Calculated properties

compound	symmetry	case	theory	remark	result	lab value
Zn4S3Se	Pm	sulfur-site chlorine (Cl_S) (site 3 of 3), doped with 16.7% chlorine	PBEsol	-	lattice parameter a 6.325 Å; b-axis lattice constant 3.877 Å; lattice parameter c 6.741 Å; doped-site bond distance d_avg, averaged over the 4 nearest neighbours 2.541 Å; relative variation of the volume per atom 3.571 %	-
La2Pd4CdPb	P-3m1	-	PET-MAD-S 1.6 (machine-learned potential)	-	enthalpy of formation -0.75 eV per atom	-
BaSr2Pt3Sb3	R32	-	PET-MAD-S 1.6 (machine-learned potential)	-	transverse acoustic velocity v_T in polycrystalline form 1.584 km s⁻¹; Θ_D (elastic) 174.4 K	-
Re3WS6Se2	P3m1	-	SevenNet-0 (machine-learned potential)	doubtful: it includes the strain energy of another functional's geometry	enthalpy of formation -0.41 eV per atom	-
As3N5	Imm2	-	HSE06@PBE	-	calculated E_g 2.27 eV	-
Ta2NbGe6	C222	(001) surface, 6.8 Å film	PBEsol	-	mean nearest-neighbor separation 2.647 Å; extent of the slab's atomic coordinates along the surface normal 4.802 Å; minimum interatomic distance 2.574 Å	-
SnPbSi2Ge4	I-4	-	PET-OMAD-S (machine-learned potential)	-	enthalpy of formation 0.10 eV per atom	-
Cu4Bi3SbS8	Pm	-	LDA	doubtful: it includes the strain energy of another functional's geometry	formation energy referenced to the Pnma phases of CuBiS2 and CuSbS2 1.035 meV atom⁻¹	-
NiAg	Pm-3m	(1 1 0)-oriented surface, thickness t = 8.5 Å	PBE	-	DOS within ~0.2 eV of E_F 1.396 states/eV per atom; largest on-site spin moment 0.479 Bohr magnetons	-
Co3NiSi8	I4/mmm	neutral native silicon interstitial (Si_i), 24 atoms per supercell	revPBE	-	DOS within ~0.4 eV of E_F 0.231 states/eV per atom	-
NbMo3Se5Te3	P3m1	As substituting for Se (site 4 of 5), 20% As	LDA	-	total magnetic moment per cell 0.001 Bohr magnetons; largest on-site spin moment 0.001 Bohr magnetons	-
hexagonal BTO	P63/mmc	titanium-site iron (Fe_Ti) (site 2 of 2), substituted fraction x = 1/6	PBEsol	-	calculated widest gap in the density of states around E_F 0.502 eV; calculated E_LUMO − E_HOMO 0.000 eV	undoped BaTiO3 (perovskite, P4mm): band gap = 3.3 eV (approximate)
rhombohedral molybdenum disulphide	-	2D sheet, 4L	PBE+D3(BJ)	doubtful	conduction band minimum below the vacuum level 4.17 eV	MoS2 (P63/mmc): electron affinity = 4 eV
Mg3VN3	Cmcm	nitrogen-site sulfur (S_N) (5-fold site), substituted fraction x = 1/12	PBE	-	calculated E_LUMO − E_HOMO 0.000 eV	-
tungsten telluride	-	tungsten-site indium (In_W) in a sheet, doped with 14.3% indium	PBEsol	-	WF 4.79 eV	-
ScGa2AlN4	P-42m	aluminum-site tin (Sn_Al), substituted fraction x = 1/4	r²SCAN	-	calculated widest gap in the density of states around E_F 2.332 eV; calculated E_LUMO − E_HOMO 0.000 eV	-
SrGaAl2As	P3m1	gallium-site silicon (Si_Ga), substituted fraction x = 1/6	PBEsol	-	substitution energy E_sub -0.30 eV	-
SrCa2F6	-	film, in (110) orientation,, ~10 Å thick ({111} of the parent cubic lattice), outermost F replaced by Cl	PBE0@PBE	-	calculated direct band gap 7.577 eV	-
SiGe	Pnma	(0 0 1)-oriented surface, hydrogen-terminated film, 6.8 Å thick	GLLB-SC	-	calculated direct band gap 1.511 eV	-
Ba2CaOsO6	Fm-3m	-	PET-OMat-S (machine-learned potential)	-	atomic volume 15.1 A^3/atom	volume = 14.60 Å³/atom (diffraction)
fcc gold	-	-	SevenNet-l3i5 (machine-learned potential)	-	atomic volume 18.1 A^3/atom	volume = 16.96 Å³/atom (diffraction)
In4SeS3	Pm	-	PBEsol	-	lattice parameter a 4.435 Å; b-axis lattice constant 3.990 Å; lattice parameter c 10.76 Å	-
1T-titanium ditelluride	P-3m1	neutral tellurium vacancy (V_Te), 27-atom cell, Te-rich growth conditions	r²SCAN+D3(BJ)	-	E_f 2.43 eV	-
Mg4SnGeSi2N8	P1	-	MACE-MPA-0 (machine-learned potential)	-	Hill shear modulus 80.97 GPa; Young's modulus (Voigt–Reuss–Hill average) 205.1 GPa; highest zone-center phonon frequency of the computed cell 776.2 cm⁻¹; formation energy referenced to the Pc phases of Mg2GeSiN4 and Mg2SnSiN4 8.668 meV atom⁻¹	-
palladium	Fm-3m	(1 1 1)-oriented surface, thickness t = 6.7 Å	PBEsol	-	DOS within ~0.2 eV of E_F 2.439 states/eV per atom	-
Si2CGe	P3m1	-	PBEsol	-	DOS within ~0.4 eV of E_F 0.243 states/eV per atom	-
TiSnGe4Si2O16	Pmm2	-	MACE-MPA-0 (machine-learned potential)	-	atomic volume 9.7 A^3/atom	-
MgCdIn3AlO8	R3m	-	HSE06@PBE	-	calculated E_g 3.17 eV	-
KFe2As2	I4/mmm	(1 0 1)-oriented surface, thickness t = 7.2 Å	PBE	-	magnetization M 0.65 μB/atom	-
Te11Se	P1	neutral Te vacancy (site 4 of 6), 36-atom cell, Te-rich	MACE-MPA-0 (machine-learned potential)	doubtful: it relaxed to a cell whose proportions differ from the given one's by over 8%	E_f 0.18 eV	-
Ti2Si3C5	R3m	neutral C vacancy (site 4 of 5), 40-atom cell	PBEsol	-	average displacement of first-nearest-neighbor atoms away from the defect site -0.037 Å; largest displacement of a host atom 0.076 Å	-
BaCd2P2	P-3m1	-	PBE+D4	doubtful: it includes the strain energy of another functional's geometry	enthalpy of formation -0.61 eV per atom	-